Simulation summary

Compound & Space group & System & Theory & Mean atomic volume [Å3/atom] & experimental value \\
\hline
Cd2SeS & P3m1 & - & hybrid DFT (HSE06) & 27 & - \\
KVMoCl6 & P1 & - & r²SCAN+U+rVV10 & 27 & - \\
K3Pd2F12 & P-4m2 & - & DFT (r2SCAN) & 16 & - \\
LaCuZnAs2 & Cm & - & r²SCAN+rVV10 & 21 & - \\
KBa2Bi2O7 & I4mm & - & DFT (r2SCAN) & 17 & - \\
LiLa2AuO6 & P21/c & - & DFT (r2SCAN) & 13 & - \\
cubic MgO2 & - & - & HSEsol & 9 & - \\
AlB2-type ScB2 & P6/mmm & - & DFT-PBE & 10 & volume = 10.08 Å³/atom (diffraction) \\
RbNi2P2 & I4/mmm & - & r²SCAN+rVV10 & 19 & - \\
BaVCl3 & P21/m & - & r²SCAN+U+rVV10 & 25 & - \\
FeRuP & Pnma & nonmagnetic calculation & DFT (r2SCAN) & 11 & - \\
AcFeO3 & Pm-3m & - & r²SCAN+U & 13 & - \\
Cs3AuSn2 & I-42m & - & DFT (r2SCAN) & 59 & - \\
AgCu(CN)2 & R-3m & - & r²SCAN+rVV10 & 16 & - \\
FrAtBr & Cmmm & - & DFT (r2SCAN) & 53 & - \\
TaVN3 & Pnma & - & DFT (r2SCAN) & 9 & - \\
Na3Mn2O5 & P-1 & - & r²SCAN+U & 10 & - \\
Li3FeSb2 & I-42d & - & DFT (r2SCAN) & 22 & - \\
PtBr4 & C2/c & - & r²SCAN+rVV10 & 28 & - \\
Ba2Sr2Fe4O11 & Cmmm & - & r²SCAN+U & 13 & - \\
BaAg2Ge2 & I4/mmm & - & DFT (r2SCAN) & 23 & volume = 22.42 Å³/atom (diffraction) \\
MgHfO3 & C2/m & - & PBE0 & 13 & - \\
WIr4Cu5 & P4/mmm & - & DFT-PBE & 13 & - \\
ScPaF8 & Pm-3m & - & r²SCAN+rVV10 & 13 & - \\
ThC6 & R-3m & - & DFT (r2SCAN) & 11 & - \\
RbSm5Te8 & C2/m & - & DFT-PBE & 39 & - \\
NaNi2As2 & I4/mmm & - & DFT (r2SCAN) & 16 & - \\
BiHgS2Cl & P21/m & - & DFT (LDA) & 25 & - \\
ThSn2O6 & P-31m & - & r²SCANh & 14 & - \\
PbAs2O6 & P-31m & - & HSEsol & 12 & - \\
Fe3Ge2 & R-3m & - & DFT-PBE & 14 & - \\
TlBa2SbO6 & Fm-3m & - & DFT-PBE & 15 & - \\